Compound  Symmetry  Case  experimental value  Method  Remark  Result
MgCd2O3  P3m1  -  -  HSE06@PBE  -  theoretical bandgap 1.58 eV
TiSiC₂  #156  As_{C} (next to 1 Si and 3 Ti), under -1.5% of biaxial strain in the (0001) plane (on the ordered crystal's own axes), 1 in 16  -  DFT-PBEsol  doubtful: the moment doesn't fit the electron count, so bands are partly filled on this k-mesh  total spin magnetic moment of the cell 0.809 μB; largest local magnetic moment (spin contribution) 0.098 μB
ScBAl₂N₄  #111  -  -  DFT-PBEsol  -  atomic volume 10.0 Å³ per atom
Sr₃CrN₃ (strontium chromium nitride)  #176  (0001) surface, 7.9 Å film  -  DFT-PBE  doubtful  WF 2.61 eV
Sc₂InN₃ (scandium indium nitride)  #164  (101̄0) surface, 8.4 Å film  -  DFT-r2SCAN  -  conduction band minimum below the vacuum level 3.32 eV
InGaAlP3  P3m1  (11-20) surface, 8.0 Å film  -  LAK  -  theoretical direct band gap 2.121 eV
ZnBi₂O₆ (zinc bismuth oxide)  #31  -  -  DFT-PBEsol  -  bulk elastic modulus 89 GPa
Be2ZnCdSe3Te  Pmm2  -  -  DFT-PBE  doubtful  hole conductivity effective mass (directional harmonic mean) 0.532 m_e
Ni-Pt-Pd-Au compound NiPt₃Pd₂Au₂  #42  -  -  MACE-MPA-0 (machine-learned potential)  -  atomic volume 15.7 Å³ per atom
GeSiCSn  #156  -  -  PET-OMAD-S (machine-learned potential)  -  atomic volume 18.3 Å³ per atom
hcp Re  #194  -  volume = 14.71 Å³/atom (diffraction)  PET-OMAD-S (machine-learned potential)  -  atomic volume 14.6 Å³ per atom
Ta2TiC3  I4/mmm  -  -  DFT-r2SCAN  doubtful: it includes the strain energy of another functional's geometry  formation energy from the elements -0.88 eV atom⁻¹